According to PBEsol, Zr<sub>5</sub>HfN<sub>6</sub> in C2/m has an atomic volume of 12 Å3/atom.
According to PBEsol, rock-salt CdO has a G<sub>H</sub> of 47.47 GPa, a modulus of elasticity (Hill average) of 128.6 GPa, a speed of sound (shear waves, polycrystal) of 2.409 km/s and a θ<sub>D</sub> from the mean sound velocity of 342.9 K. Experiment gives it a Debye temperature of 255 K (NaCl structure, diffraction, divalent-ion scattering factors, X-ray Debye-Waller factors).
According to LDA, NbW<sub>2</sub>Hf<sub>2</sub>N<sub>5</sub> in Cm has an E<sub>form</sub> of -1.5 eV atom⁻¹.
According to PET-MAD-S 1.6+D3(BJ) (machine-learned potential), SnHfI<sub>8</sub> in P2 has an E<sub>form</sub> of -1.0 eV atom⁻¹.
According to PBE, SbAlP<sub>2</sub> in Cm has an effective mass of electrons of 0.25 m_e.
At the r2SCAN level, Ba2TiSnO6 in P4/mmm (+1.2% uniaxial strain along [001]) shows a strain energy per atom of 1.300 meV atom⁻¹ and a stress along the uniaxial loading direction (positive for tension) of 2.804 GPa.
According to PET-OMat-S+D3(BJ) (machine-learned potential), In<sub>3</sub>P<sub>2</sub>As in Cc has an E<sub>form</sub> of -0.2 eV atom⁻¹.
According to PBE, Pb<sub>2</sub>NCl in R-3m has an electronic density of states near the Fermi level (within about 0.2 eV) of 0.117 states/eV per atom.
At the PBEsol level, TiSi2O6 in C2 (remark: doubtful) shows an effective mass of electrons of 5.67 m_e.
At the PBEsol level, BaMoP2O8 in C2/m (remark: doubtful) shows an electronic density of states near the Fermi level (within about 0.4 eV) of 0.244 states/eV per atom, an electron spin polarization in an energy window around E<sub>F</sub> of 99.21 % and a largest atomic spin magnetic moment of 1.665 μ_B. Experiment gives BaMoP2O8 (C2/m) an ordered moment of 1.42 μB (for Mo, with a calculated covalent form factor, at 1.5 K, by neutron diffraction, on a powder).
At the rev-vdW-DF2 level, ordered Zr<sub>0.8</sub>Hf<sub>0.2</sub>O<sub>2</sub> in R-3m (at 8 gigapascals) shows a calculated minimum vertical band gap of 3.965 eV.
According to PET-OMAD-S (machine-learned potential), Y<sub>4</sub>Se<sub>3</sub> in R-3m has a lowest zone-center optical phonon frequency (negative if imaginary) of 65.46 cm^-1.
At the HSE06 level, a 2D form of TiS<sub>2</sub> shows an IP of 6.0 eV.
According to GFN1-xTB (tight binding), ordered Si<sub>0.5</sub>Ge<sub>0.5</sub> in Imm2 (remark: without LO-TO splitting) has a top zone-centre optical mode of 435 cm^-1. Experiment gives Si0.5Ge0.5 (diamond-type random alloy, Fd-3m) a highest zone-centre phonon of 490 cm⁻¹ (film, 300 K, Raman scattering).
At the PBEsol level, rock-salt LaSe in Fm-3m shows an elastic constant C<sub>44</sub> of 16.19 GPa.
At the MACE-MPA-0 (machine-learned potential) level, AlLuLa<sub>2</sub>O<sub>6</sub> in P4/mmm shows a lowest zone-center optical phonon frequency (negative if imaginary) of -204.5 cm^-1.
According to HSE06@PBE, AlGa<sub>2</sub>As<sub>3</sub> in I-4m2 ([110] axis strained by +3%, remaining dimensions unchanged) has a calculated bandgap of 1.0 eV.
At the PBE level, ZrO<sub>2</sub> in P4<sub>2</sub>/nmc shows an energy relative to the fluorite phase of -34.51 meV atom⁻¹.
According to LDA, MnMgTe<sub>2</sub> in P3m1 has a largest atomic spin magnetic moment of 4.209 μ_B.
At the PBE level, open-framework Si (Si24) (at 8 gigapascals) shows an atomic volume of 20 Å3/atom. Experimentally, Si (Fd-3m) at ambient pressure has a volume of 20.02 Å³/atom (diffraction).
At the PBE level, GaYN<sub>2</sub> in P3m1 shows a calculated minimum vertical band gap of 1.520 eV.
According to PBEsol, Zn<sub>2</sub>BeSSe<sub>2</sub> in P3m1 has an E<sub>form</sub> of -0.7 eV atom⁻¹.
According to PBE, a 2D form of ordered GeS<sub>0.5</sub>Se<sub>0.5</sub> (remark: doubtful) has an effective mass of electrons of 0.31 m_e.
At the rev-vdW-DF2 level, PtWSe<sub>2</sub>Te<sub>2</sub> in P2/m shows a mean W-site bond distance (CN = 6) of 2.612 Å.